Simulation summary

We ran hybrid DFT (HSE06) on Al5As4Sb (I-4) (+2.25% uniaxial strain along [001], other dimensions held) and found that its mean NN distance is 2.497 Å, its shortest As nearest-neighbour distance is 2.478 Å and its distance from As to its farthest first-shell neighbor is 2.493 Å.

When NbWCo6 (P-3m1) is calculated with DFT (r2SCAN), the electronic DOS in a window of about ±0.4 eV centered on the Fermi energy is 0.822 states/eV per atom.

When Sc₆AsN₅ (#157) (+1% (0001) biaxial strain) is calculated with hybrid DFT (HSE06), the out-of-plane strain ε⊥ for the (0001) orientation is -1.638 %.

When Pb3HgTe4 (P4/mmm) (at 6 GPa) is calculated with rMS-RPBEl, the reflectance (589 nm) is 67.58 %, the extinction coefficient at 589 nm is 4.941, the 193 nm refractive index is 1.421 and the extinction coefficient at 193 nm is 1.684.

When ordered Hf₀.₅Ti₀.₅Si₀.₅Ge₀.₅ (#11) is calculated with DFT-LDA, the electronic DOS in a window of about ±0.2 eV centered on the Fermi energy is 0.397 states/eV per atom.

When ordered Ga₀.₈Al₀.₂As₀.₆Sb₀.₄ (#44) (+0.75% (100) biaxial strain) is calculated with DFT (r2SCAN), the computed energy band gap is 0.49 eV.

We ran DFT (r2SCAN) on Nb5Pb (Cmmm) (-0.5% biaxial strain in the (010) plane) and found that its unit-cell edge length a is 4.654 Å, its lattice parameter b is 13.91 Å, its lattice constant c is 3.480 Å, its calculated density is 9.903 g/cm^3, its mean NN distance is 2.847 Å and its shortest Pb nearest-neighbour distance is 2.906 Å.

When BaAs₂O₄ (#166) is calculated with r2SCAN+D4, the atomic volume is 16.8 Å³/atom.

We ran HSE06+D3(BJ) on InNbS₃ (#11) (+1% (100) biaxial strain) and found that its electronic DOS in a window of about ±0.2 eV centered on the Fermi energy is 0.146 states/eV per atom.

When Ge2SnSiO8 (Pmmm) (-1% uniaxial strain along [001]) is calculated with evGW0@PBEsol, the computed energy band gap is 4.19 eV.

When Na2LiNiH6 (Fm-3m) (at 3 GPa) is calculated with r2SCAN+rVV10, the electronic DOS in a window of about ±0.2 eV centered on the Fermi energy is 0.245 states/eV per atom.

When C₂N₄O₄S₃ (#15) is calculated with r2SCAN+D3(BJ), the computed minimum direct band gap is 1.942 eV.

When C15 UIr₂ is calculated with PET-OMat-S (machine-learned potential), the atomic volume is 17.7 Å³/atom. Experiment gives UIr2 (Fd-3m) a volume of 17.64 Å³/atom (diffraction).

We ran rVV10 on C30H12O4 (P-1) (at 6 GPa) and found that its computed energy band gap is 1.03 eV. In the lab, C30H12O4 (P-1) shows an optical gap of 2.2 eV (film, UV-vis absorption onset).

When Na2InH5 (P4/mmm) is calculated with hybrid DFT (HSE06), the CBM effective mass is 0.38 m_e.

When As4S2TeSeCl4 (Cm) is calculated with r2SCAN+D3(BJ), the ΔEf is -0.41 eV atom⁻¹.

When FeIn₂S₄ (iron indium sulfide) (#82) (-1% (110) biaxial strain) is calculated with vdW-DF2, the magnetic moment is 0.57 μ_B/atom.

We ran DFT (PBEsol) on MgZn3W4Se16 (C2) and found that its electronic DOS in a window of about ±0.4 eV centered on the Fermi energy is 0.233 states/eV per atom.

When CaYAg₂Sn₂ (#164) is calculated with DFT (PBEsol), the electronic DOS in a window of about ±0.2 eV centered on the Fermi energy is 0.429 states/eV per atom, the Voigt–Reuss–Hill shear modulus is 33.80 GPa, the polycrystalline Young's modulus (Hill) is 84.34 GPa, the single-crystal elastic constant C11 is 132.4 GPa, the single-crystal elastic constant C12 is 41.94 GPa and the single-crystal elastic constant C13 is 32.42 GPa.

We ran PET-OMat-S (machine-learned potential) on Pb₃O₄ (red lead) (#135) (-3.6% strain along [110], no Poisson relaxation) and found that its elastic strain energy is 5.446 meV/atom and its axial stress under uniaxial loading (tensile positive) is -2.542 GPa.

When Pt (platinum) (#166) is calculated with DFT (r2SCAN), the atomic volume is 15.4 Å³/atom. Experimentally, Pt (Fm-3m) has a volume of 15.09 Å³/atom (diffraction).

We ran HSE06+D3 on CBrAs (R3m) (-0.5% biaxial strain in the (0001) plane) and found that its CBM effective mass is 1.15 m_e.

We ran DFT (r2SCAN) on Ba₃MoO₆ (#12) (+6.75% shear, axes [100] and [010]) (remark: doubtful) and found that its CBM effective mass is 0.90 m_e.

When C₂₅H₂₀BrNO₃ (#1) (at a pressure of 1.5 GPa) is calculated with rVV10, the unit-cell edge length a is 6.696 Å, the lattice parameter b is 9.765 Å, the lattice constant c is 15.74 Å, the calculated density is 1.644 g/cm^3, the mean NN distance is 1.167 Å and the shortest H nearest-neighbour distance is 1.082 Å.

We ran DFT-LDA on Nb₂Ti₂BiSb (#107) and found that its electronic DOS in a window of about ±0.2 eV centered on the Fermi energy is 0.736 states/eV per atom.

We ran SevenNet-l3i5 (machine-learned potential) on URh₂Si₂ (#139) (+2.4% (110) biaxial strain) and found that its atomic volume is 16.8 Å³/atom. In the lab, unstrained URh2Si2 (I4/mmm) shows a volume of 16.10 Å³/atom (diffraction).

When Hf₄S (#221) is calculated with MACE-MPA-0 (machine-learned potential), the atomic volume is 21.8 Å³/atom.

When MgLaNO (#29) is calculated with hybrid DFT (HSE06), the computed energy band gap is 2.55 eV.

We ran DFT-LDA on TiMoTaC3 (C2/m) (remark: doubtful: it includes the strain energy of another functional's geometry) and found that its energy relative to the Imm2 ordering is 3.343 meV/atom.

We ran rigid-ion Morse (force field) on Mg₂Sc₂O₅ (#194) ([11̄00] axis strained uniaxially by -3%) and found that its elastic strain energy is 3.362 meV/atom and its axial stress under uniaxial loading (tensile positive) is -2.738 GPa.

When La3Cr2N6 (I4/mmm) (spins alternating (100) planes) is calculated with DFT (r2SCAN), the electronic DOS in a window of about ±0.4 eV centered on the Fermi energy is 0.449 states/eV per atom.

We ran MACE-MPA-0 (machine-learned potential) on Pt2CoAl3 (P4/mmm) and found that its ΔEf is -0.83 eV atom⁻¹.